Computed values

At the PBEsol level, ordered Si₀.₅Ge₀.₅O₂ (space group I4₁md) (uniaxial [001] strain of +1%) shows an atomic volume of 8.7 Å^3/atom.
According to PBEsol, ordered In₀.₂₅Ga₀.₇₅As (space group Cm) has an atomic volume of 24.0 Å^3/atom.
At the PET-OMat-S+D3(BJ) (machine-learned potential) level, ZrSSe (space group P3m1) shows an atomic volume of 23.2 Å^3/atom.
According to r²SCAN+SOC, La₄BiSb₃ (space group Pm3̄m) (uniaxial [001] strain of -2.25%) has an atomic volume of 35.0 Å^3/atom.
At the PBE+D4 level, ordered Ga₀.₅Al₀.₅As₀.₅Sb₀.₅ (space group R3m) (+1.6% (0001) biaxial strain) shows an atomic volume of 26.7 Å^3/atom.
At the PBEsol level, Mn3Co2RuGe6 (space group Cmmm) shows an atomic volume of 14.5 Å^3/atom.
At the PET-OMAD-S (machine-learned potential) level, orthorhombic KCNS shows an atomic volume of 20.5 Å^3/atom. As measured, it has a volume of 20.93 Å³/atom (diffraction).
At the rigid-ion Morse (force field) level, cubic SrSnO3 (space group Pm-3m) shows an atomic volume of 13.5 Å^3/atom. Experimentally, SrSnO3 (Pnma) has a volume of 13.13 Å³/atom (diffraction).
According to r2SCAN, KScZr₂O₆ (space group Pmm2) has an atomic volume of 14.2 Å^3/atom.
According to MS2, rock salt boron nitride has an atomic volume of 5.3 Å^3/atom. In the lab, BN (F-43m) shows a volume of 5.91 Å³/atom (diffraction).
At the EAM (force field) level, Zr2Al (space group I4/mcm) (+0.5% biaxial strain in the (001) plane) (remark: doubtful: it relaxed to a cell whose proportions differ from the given one's by over 8%) shows an atomic volume of 21.4 Å^3/atom.
According to MACE-MPA-0 (machine-learned potential), ordered Hf₀.₅Zr₀.₅GeO₄ (space group I4̄) (-4.5% (001) biaxial strain) has an atomic volume of 10.2 Å^3/atom.
At the PBE+D3(BJ) level, Mo₃ReS₈ (space group P6̄m2) (-1.5% (0001) biaxial strain) shows an atomic volume of 16.8 Å^3/atom.
At the PBEsol level, titanium(IV) carbide (TiC) (space group P6₃mc) shows an atomic volume of 11.0 Å^3/atom. In experiments on TiC (Fm-3m), the volume is 10.13 Å³/atom (diffraction).
At the SevenNet-l3i5 (machine-learned potential) level, GeTiO₄ (space group P312) (+0.5% (0001) biaxial strain) shows an atomic volume of 22.5 Å^3/atom.
At the MS2 level, InGa3N2As2 (space group Pm) (at 12 GPa) shows an atomic volume of 16.3 Å^3/atom.
According to SevenNet-0 (machine-learned potential), ordered Hf₀.₅Ti₀.₅NbN₂ (space group P2/m) has an atomic volume of 10.9 Å^3/atom.
According to PBEsol, ordered Sn₁.₅Si₁.₅P₄ (space group P6̄) (2 GPa) has an atomic volume of 23.8 Å^3/atom.
At the PBEsol level, IrRu₃ (space group Cmmm) (4 GPa) shows an atomic volume of 13.9 Å^3/atom.
According to EAM (force field), FeCoPtNi (space group Pmmm) (uniaxial [010] strain of -1.5%) has an atomic volume of 11.7 Å^3/atom.
At the MACE-MPA-0 (machine-learned potential) level, MgAl₂ZrO₆ (space group R32) shows an atomic volume of 9.7 Å^3/atom.
According to r2SCAN, cubic double perovskite strontium magnesium tungstate (2 GPa) has an atomic volume of 12.3 Å^3/atom.
According to PBEsol, AuCu2Cl3 (space group P3m1) has an atomic volume of 19.8 Å^3/atom.
According to PBEsol, RbMg₄ScAs₄ (space group P2/m) (+1% (001) biaxial strain) has an atomic volume of 23.6 Å^3/atom.
At the r2SCAN level, Pb5Si3C2 (space group Cm) shows an atomic volume of 23.7 Å^3/atom.
According to PET-OMAD-S (machine-learned potential), Ag₃Sb (space group Pmm2) (-0.5% (001) biaxial strain) has an atomic volume of 18.8 Å^3/atom. Experimentally, unstrained Ag3Sb (Pmm2) has a volume of 18.93 Å³/atom (diffraction).
At the PET-MAD-S 1.6 (machine-learned potential) level, Ni6Ge2P (space group P-62m) (at 4 GPa) shows an atomic volume of 11.3 Å^3/atom.
At the PBE level, NiCO3 (space group R-3c) shows an atomic volume of 9.2 Å^3/atom. In the lab, it shows a volume of 8.98 Å³/atom (diffraction).
According to PBE, ilmenite TiFeO3 (space group R-3) (+1% biaxial strain in the (0001) plane) has an atomic volume of 10.7 Å^3/atom. Measurements on unstrained TiFeO3 (R-3) find a volume of 10.53 Å³/atom (diffraction).
At the r2SCAN level, ordered Sn₀.₅Si₁.₅GeC (space group Pmm2) (+1.6% (001) biaxial strain) shows an atomic volume of 16.5 Å^3/atom.
According to PBE, Ti3HfCN3 (space group R3m) has an atomic volume of 10.3 Å^3/atom.
According to PBEsol, cadmium iron oxide (CdFe₂O₄) (space group I4₁/amd) has an atomic volume of 11.6 Å^3/atom.